Simulation summary

Co₄GeSi₃ [R3, no. 146]
functional: r2SCAN
average volume per atom: 10.9 Å³ per atom

NaGaOS [P3m1]
functional: PBEsol
average volume per atom: 16.9 Å³ per atom

K₅AuSb₂ [R-3m, no. 166]
functional: MACE-MPA-0 (machine-learned potential)
average volume per atom: 37.0 Å³ per atom

PbS [P63/mmc]
functional: r2SCAN
average volume per atom: 26.7 Å³ per atom
experimental value: PbS (Fm-3m): volume = 25.91 Å³/atom (150 K, diffraction)

SrAl₂ZrO₆ [R32, no. 155]
functional: PET-MAD-S 1.6 (machine-learned potential)
average volume per atom: 10.2 Å³ per atom

ZrSe₂ (zirconium diselenide) [P2₁/c, no. 14]
functional: r²SCAN+D3(BJ)
average volume per atom: 23.2 Å³ per atom

RuCoNi₂Si₈ [P4mm, no. 99], -1.5% isotropic strain within the (100) plane
functional: PBEsol
average volume per atom: 13.0 Å³ per atom

InGa₂AlO₆ [Cm, no. 8], +0.5% isotropic strain within the (001) plane
functional: PBE
average volume per atom: 11.7 Å³ per atom